compound & space group & system & experiment & theory & remark & heat of formation [eV atom⁻¹] \\
\hline
Ga$_{4}$InN$_{3}$Sb$_{2}$ & Cm & - & - & DFT-PBE & - & -0.1 \\
N$_{8}$TaW$_{7}$ & Fmm2 & - & - & DFT-PBE & doubtful: it includes the strain energy of another functional's geometry & -0.2 \\
AlNi & R$\bar{3}$m & - & AlNi (Pm-3m): formation enthalpy = -133 kJ/mol (give or take 0.018, at room temperature, by solution calorimetry) & DFT-PBEsol & doubtful: it includes the strain energy of another functional's geometry & -0.4 \\
Al$_{2}$C$_{2}$Ca & P2/m & - & - & DFT-r2SCAN & - & 0.1 \\
CuAu-ordered GaInSb$_{2}$ & - & - & - & DFT-PBEsol & - & -0.1 \\
AlMnO$_{5}$Sr$_{2}$ & Ima2 & - & - & PBE+U & - & -2.9 \\
In$_{2}$NP & R3m & - & - & DFT (LDA) & - & 0.0 \\
S$_{2}$SnZn & Pm & - & - & DFT (LDA) & - & -0.6 \\
Mo$_{3}$S$_{3}$Te$_{5}$W & Cm & - & - & optB88-vdW & doubtful: it includes the strain energy of another functional's geometry & -0.5 \\
HfO$_{6}$Pb$_{2}$Ti & P4/mmm & - & - & WC & - & -2.5 \\
Al$_{2}$GaInO$_{6}$ & R3 & ordering with R3 symmetry, 88% of pairs unlike & - & DFT-PBEsol & - & -2.4 \\
NaS & P63/mmc & - & Na2S2 (P-62m): formation enthalpy = -397 kJ/mol, or -1.029 eV/atom (298 K) & DFT-PBE & - & -0.3 \\
GaAlO3 & R3c & - & - & DFT-r2SCAN & - & -2.7 \\
Ni3CuIn2 & P-6m2 & - & - & MACE-MPA-0 (machine-learned potential) & - & 0.0 \\
FeRu & Cmmm & - & - & DFT-PBE & - & 0.3 \\
AlCu$_{6}$Pt & R$\bar{3}$m & - & - & rSCAN & doubtful: it includes the strain energy of another functional's geometry & -0.1 \\